{"compound": "Ba2La2Zn13 intermetallic", "space_group": "I4/mmm", "method": "r2SCAN+rVV10", "bulk modulus [GPa]": 43}
{"compound": "YAl(BO3)2", "space_group": "R-3", "system": "(10-14)-oriented surface", "method": "DFT (r2SCAN)", "surface formation energy [J m-2]": 0.9}
{"compound": "K2Hf(PO4)2", "space_group": "P-3", "method": "r2SCAN+rVV10", "enthalpy of formation [eV per atom]": -2.9}
{"compound": "YNiSn3 intermetallic", "space_group": "Cmmm", "system": "(110)-oriented surface, no spin", "method": "DFT (r2SCAN)", "surface formation energy [J m-2]": 0.8}
{"compound": "KHg4InGa4Se6S6", "space_group": "P1", "system": "(110) surface", "method": "DFT (r2SCAN)", "surface formation energy [J m-2]": 0.3}
{"compound": "La12BiMg6Pt4IrO36", "space_group": "P-1", "method": "HSEsol", "enthalpy of formation [eV per atom]": -2.7}
{"compound": "AlSiP", "space_group": "R3m", "method": "DD-RSH-CAM", "calculated energy by which the lowest direct gap exceeds the band gap with the DD-RSH-CAM functional [eV]": 0.81}
{"compound": "Sr3PBr3", "space_group": "I4132", "method": "r2SCAN+rVV10", "magnetization M [μ_B/atom]": 0.0}
{"compound": "Fe2O(NO3)4", "space_group": "C2/c", "method": "r2SCAN+U+rVV10", "cell volume per atom [Å^3/atom]": 13}
{"compound": "Hf2(BO4)(PO4)", "space_group": "I-4", "method": "hybrid DFT (HSE06)", "calculated band gap [eV]": 5.5}
{"compound": "LiIO3", "space_group": "Pnma", "method": "hybrid DFT (HSE06)", "magnetization M [μ_B/atom]": 0.0}
{"compound": "K6Nb5V5O28", "space_group": "Cm", "method": "DFT (r2SCAN)", "magnetization M [μ_B/atom]": 0.0}
{"compound": "LuTe3 (lutetium telluride)", "space_group": "P21", "system": "(001)-oriented surface", "method": "r2SCAN+rVV10", "E_vac − E_F [eV]": 6.2}
{"compound": "Ca2Ir2Al intermetallic", "space_group": "C2/c", "method": "DFT (r2SCAN)", "bulk modulus [GPa]": 93}
{"compound": "CsNi12N4 (cesium nickel nitride)", "space_group": "P4/mmm", "method": "DFT (r2SCAN)", "remark": "the magnetic order is undecided", "maximum on-site magnetic moment [μ_B]": 1.02, "magnetization [T]": 0.38, "absolute spin polarisation at the Fermi level [%]": 41, "energy advantage of parallel spin alignment over the best alternative arrangement [meV per magnetic atom]": 0.0}
{"compound": "RuPt2Au2 intermetallic", "space_group": "R-3m", "method": "DFT (r2SCAN)", "enthalpy of formation [eV per atom]": 0.1}
{"compound": "CuPtO2 (copper platinum oxide)", "space_group": "Pmmm", "method": "DFT (r2SCAN)", "shear elastic modulus [GPa]": 30, "Young's modulus [GPa]": 85}
{"compound": "La5Au2Bi3Sb2", "space_group": "I4/mmm", "system": "(001) surface", "method": "DFT (r2SCAN)", "remark": "on the LaSb side of (001), next to Au and La", "E_ads(dissociated H2, adjacent fragments, r2SCAN) [eV]": 0.60}
{"compound": "Ra3In4Se5 (radium indium selenide)", "space_group": "P-3m1", "method": "hybrid DFT (HSE06)", "calculated band gap [eV]": 1.4}
{"compound": "SrPbTe2 (strontium lead telluride)", "space_group": "I41/amd", "method": "r2SCAN+rVV10", "calculated band gap [eV]": 1.8}
{"compound": "Tl2Sc2Hf2N3 (thallium scandium hafnium nitride)", "space_group": "P-3m1", "system": "no spin", "method": "DFT (r2SCAN)", "mass density [g cm⁻³]": 10.65, "cohesive energy [eV per atom]": 5.68, "electronic DOS g(E_F) [per eV per atom]": 0.57}
{"compound": "In2TaNbO6 (indium tantalum niobium oxide)", "space_group": "Imm2", "method": "DFT (r2SCAN)", "mass density [g cm⁻³]": 6.68, "formation energy with respect to competing phases [meV/atom]": 59, "cohesive energy [eV per atom]": 5.99}
{"compound": "Ag3BiSe4 (silver bismuth selenide)", "space_group": "C2/m", "method": "r2SCAN+rVV10", "magnetization M [μ_B/atom]": 0.0}
{"compound": "ZnGeTe2", "space_group": "P3m1", "system": "(11-22)-oriented surface", "method": "r2SCAN+rVV10", "surface formation energy [J m-2]": 0.5}
{"compound": "CaPbAl4Si4O16", "space_group": "P-3", "method": "r2SCAN+rVV10", "enthalpy of formation [eV per atom]": -3.1}
{"compound": "ε-W2C", "system": "(21-31)-oriented surface", "method": "DFT (r2SCAN)", "surface formation energy [J m-2]": 3.0}
{"compound": "Nb3V5O20 (niobium vanadium oxide)", "space_group": "P4", "method": "r2SCAN+rVV10", "mass density [g cm⁻³]": 4.05, "formation energy with respect to competing phases [meV/atom]": 10, "cohesive energy [eV per atom]": 6.31}
{"compound": "AlVO4 (aluminum vanadium oxide)", "space_group": "C2/m", "method": "r2SCAN+rVV10", "cell volume per atom [Å^3/atom]": 11}
{"compound": "CsNb30C15O6", "space_group": "C2/m", "method": "DFT (r2SCAN)", "Wulff shape elongation": 1.02, "ECS flatness": 9.5, "percentage of total facet area from the dominant form in the equilibrium morphology [%]": 84, "⟨γ⟩_Wulff [J m-2]": 0.57, "Wadell sphericity of the Wulff polyhedron": 0.44}
{"compound": "BaHgS2 (barium mercury sulfide)", "space_group": "Pmc21", "experiment": "volume 27.86 Å³/atom (296 K, diffraction)", "method": "DFT (r2SCAN)", "cell volume per atom [Å^3/atom]": 29}
{"compound": "Mg32TeSe25S6", "space_group": "P-6m2", "system": "(20-21)-oriented surface", "method": "DFT (r2SCAN)", "surface formation energy [J m-2]": 0.6}
{"compound": "Si3C3H4", "space_group": "Imm2", "method": "DD-r2SCANH", "offset of the lowest direct gap above the band gap computed with DD-r²SCANH [eV]": 0.00}